Computed values

tetragonal Cr2 O4 Zn1 (I4₁/amd), H-on-O substitution, 1 in 16 by PBEsol → computed widest gap near the Fermi level 0.391 eV, computed gap between filled and empty levels 0.215 eV
trigonal Ge3 Si1 (P3m1) by HSE06 → computed widest gap near the Fermi level 0.832 eV, computed gap between filled and empty levels 0.832 eV
orthorhombic Ge1 O8 Sn3 (Immm), neutral Ge antisite on the Sn site (site 2 of 2), 24-atom cell by HSE06@PBE → computed widest gap near the Fermi level 1.882 eV, computed gap between filled and empty levels 1.882 eV
trigonal La2 O3 (P-3m1), neutral O vacancy defect (4-fold site), under -1% of biaxial strain in the (0001) plane, 30-atom cell by PBEsol → computed widest gap near the Fermi level 3.091 eV, computed gap between filled and empty levels 0.487 eV; vs measured: undoped La2 O3 (P-3m1): band gap = 5.4 eV (single crystal, optical absorption edge)